First-principles data

Crystal, Space group, Case, Functional, Remark, Result, expt.
Cs2NaTiCl6, Fm-3m, at 1.5 GPa, r2SCAN, -, spin polarisation near the Fermi level 100 %; largest spin moment on one atom 0.874 μB, -
UCo2Ge2, "P4/mmm, #123", -, PBEsol, -, spin polarisation near the Fermi level 8.15 %; shear modulus (Hill average) 49.26 GPa; Young's modulus (Hill average) 134.1 GPa; largest spin moment on one atom 1.501 μB; Poisson's ratio (Hill average) 0.361, -
V2CoNiSi2, P-4m2, -, revTPSS, doubtful, spin polarisation near the Fermi level 50.47 %, -
Ag4Co, "Ibam, #72", -, PBEsol, -, spin polarisation near the Fermi level -56.95 %, -
YRu3AlSb, "P-6m2, #187", -, PBEsol, -, spin polarisation near the Fermi level -1.95 %; largest spin moment on one atom 0.114 μB, -
Hf4WMn5, "P4/mmm, #123", -, PBEsol, -, spin polarisation near the Fermi level -36.82 %; shear modulus (Hill average) 81.70 GPa; Young's modulus (Hill average) 215.0 GPa; elastic constant C11 357.2 GPa; elastic constant C12 121.9 GPa; elastic constant C13 112.0 GPa, -
CsRbIrCl4Br2, I-4m2, -, GAM, -, spin polarisation near the Fermi level -91.37 %; largest spin moment on one atom 0.606 μB, -
AgTlVF6, "F-43m, #216", -, PBEsol, -, spin polarisation near the Fermi level 100 %; largest spin moment on one atom 0.967 μB, -
ZrCo3, Pm-3m, -, PBEsol, doubtful, spin polarisation near the Fermi level -64.86 %, -
LaSm3N4, Pm-3m, -2.4% uniaxial strain along [110], r2SCAN, -, "spin polarisation near the Fermi level 99.51 %; largest spin moment on one atom 5.059 μB; energy relative to the unstrained cell 6.340 meV/atom; uniaxial stress, positive in tension -5.105 GPa", -
SnSiMn6Ge4, P6/mmm, -, PBEsol, -, spin polarisation near the Fermi level 16.88 %; largest spin moment on one atom 1.921 μB, -
LaCoZn3, "Pm-3m, #221", at 15 GPa, mTASK, doubtful, spin polarisation near the Fermi level -12.87 %; largest spin moment on one atom 1.306 μB, -
FeGe2, "I4/mcm, #140", +2% axial strain in the [100] direction, r2SCAN, -, "spin polarisation near the Fermi level -5.09 %; largest spin moment on one atom 2.078 μB; energy relative to the unstrained cell 3.781 meV/atom; uniaxial stress, positive in tension 4.402 GPa", "unstrained FeGe2 (tetragonal Al2Cu type, I4/mcm): ordered moment 1.2 μB (for Fe)"
CrPt6Cu, "Fm-3m, #225", at 4 GPa, PBEsol, -, spin polarisation near the Fermi level 21.04 %; largest spin moment on one atom 2.330 μB, -
CeRu2As2, "I4/mmm, #139", -1% (001) biaxial strain, PBEsol, -, "spin polarisation near the Fermi level 39.60 %; largest spin moment on one atom 0.297 μB; energy relative to the unstrained cell 3.234 meV/atom; mean in-plane stress, positive in tension -2.800 GPa", -
CmPt2, "Fd-3m, #227", at 3 GPa, PBEsol, doubtful, spin polarisation near the Fermi level -7.54 %, -
WTi3O8, "Immm, #71", +1.2% (001) biaxial strain, PBEsol, -, spin polarisation near the Fermi level 16.63 %; largest spin moment on one atom 0.382 μB, -
Y3CoZn2, "P4/mmm, #123", -, WC, -, spin polarisation near the Fermi level -10.31 %; largest spin moment on one atom 0.785 μB, -
CsKUBr6, "F-43m, #216", "+1.5% (111) biaxial strain, out-of-plane dimension fixed", r2SCAN, doubtful, spin polarisation near the Fermi level 100 %, -
TlPrS2, "R-3m, #166", -, PBEsol, -, spin polarisation near the Fermi level 100 %; largest spin moment on one atom 1.895 μB, -
Ba2LuRuO6, "P4/mmm, #123", -, PBEsol, doubtful, spin polarisation near the Fermi level 48.41 %, -
UCuSb, "P6_3/mmc, #194", -, PBEsol, -, spin polarisation near the Fermi level 24.71 %; largest spin moment on one atom 1.966 μB, -
Ba2Ti2O5, "Pmmm, #47", -, mBEEF, doubtful, spin polarisation near the Fermi level 65.32 %, -
Fe3Al2, "Fdd2, #43", -0.8% (010) biaxial strain, r2SCAN, -, spin polarisation near the Fermi level -47.35 %; largest spin moment on one atom 2.474 μB, -
Cr2Co3, "I4/mmm, #139", -, MS-PBEl, doubtful, spin polarisation near the Fermi level 8.09 %; largest spin moment on one atom 1.422 μB, -
IrCoNi2Al4, "Pmmm, #47", -, r2SCAN, -, spin polarisation near the Fermi level -13.87 %; largest spin moment on one atom 1.123 μB, -
D019 Fe3Ga, -, -3% (0001) biaxial strain, r2SCAN, -, spin polarisation near the Fermi level -40.73 %; largest spin moment on one atom 2.472 μB, "unstrained Fe3Ga (Fm-3m): ordered moment 1.5 μB (for Fe, 298 K, site A)"
Co2Ga2Se5, "P-3m1, #164", at 4.5 GPa, LDA, -, spin polarisation near the Fermi level -20.07 %; largest spin moment on one atom 0.485 μB, -
Fe3Ni7, "C2/m, #12", +4.5% (001) biaxial strain, PBEsol, -, "spin polarisation near the Fermi level -61.91 %; largest spin moment on one atom 2.909 μB; energy relative to the unstrained cell 44.94 meV/atom; mean in-plane stress, positive in tension 13.62 GPa", -
Y2Co6Al3B, "P-6m2, #187", "-3% strain along the [0001] axis, no transverse cell relaxation", HSE06, doubtful, "spin polarisation near the Fermi level 54.65 %; energy relative to the unstrained cell 8.306 meV/atom; uniaxial stress, positive in tension -5.616 GPa", -
YTi2Co3, "P4/mmm, #123", cell parameters taken from YHf2Co3, PBEsol, -, spin polarisation near the Fermi level -1.94 %; largest spin moment on one atom 0.764 μB; magnetocrystalline anisotropy per volume (positive for an easy axis) -0.309 MJ/m³, -
HfVSe2Te2, P-3m1, -, LDA, -, spin polarisation near the Fermi level 61.41 %; largest spin moment on one atom 1.295 μB, -